{"formula": "ZnInAl3", "sg": "P-1", "xc": "PBE", "average DOS within approximately ±0.4 eV of the Fermi level [states/eV per atom]": 0.394}
{"formula": "TiTa3Nb2C3", "sg": "Cm", "case": "neutral C vacancy (next to 1 Nb and 5 Ta), 27-atom cell", "xc": "r2SCAN", "average outward breathing displacement of the defect's nearest neighbours [angstrom]": 0.046, "displacement d_max of the most displaced host atom [angstrom]": 0.063}
{"formula": "anatase TiO2", "sg": "I41/amd", "case": "(110) slab, 12.0 Å film", "xc": "HSE06", "calculated band gap Eg [eV]": 3.80, "experiment": "bulk TiO2 (anatase, I41/amd): band gap = 3.2 eV"}
{"formula": "ZrTiSi4", "sg": "F222", "case": "In substituting for Si (next to 9 Si, 2 Ti and 3 Zr), 1 in 24", "xc": "PBEsol", "lattice constant a [angstrom]": 4.956, "b [angstrom]": 8.465, "unit-cell parameter c [angstrom]": 8.790, "mean dopant–neighbour distance over the 14 closest atoms [angstrom]": 2.946, "ΔV/V (per-atom volumes) [%]": 1.895}
{"formula": "α-cristobalite-like CO2", "sg": "P41212", "case": "(100) surface, 4.0 Å film", "xc": "HSE06@PBE", "calculated lowest direct bandgap [eV]": 6.922}
{"formula": "In2AlSb3", "sg": "I-4m2", "case": "(100) slab, 6.9 Å film", "xc": "r2SCAN", "ionization potential [eV]": 4.88}
{"formula": "Ge4SnSiN8", "sg": "R3m", "xc": "PBE", "conduction-band effective mass [m0]": 0.46}
{"formula": "WMoTe4", "sg": "P-6m2", "case": "neutral Te vacancy (next to 3 W), 24-atom cell", "xc": "rVV10", "average outward breathing displacement of the defect's nearest neighbours [angstrom]": -0.225, "displacement d_max of the most displaced host atom [angstrom]": 0.275}
{"formula": "TlBiTe2", "sg": "R-3m", "xc": "PBEsol", "average volume per atom [Å³/atom]": 33.7}
{"formula": "RbGeCl3", "sg": "P21/m", "xc": "HSE06@PBE", "calculated band gap Eg [eV]": 4.51, "experiment": "optical gap = 3.9 eV (powder, UV-visible absorption edge)"}
{"formula": "CoCu", "sg": "R-3m", "case": "(11-20) slab, 7.5 Å film", "xc": "r2SCAN", "net magnetic moment μ [μ_B/atom]": 0.91}
{"formula": "Sr2HfSnO6", "sg": "I4/m", "xc": "HSE06", "calculated lowest direct bandgap [eV]": 5.581}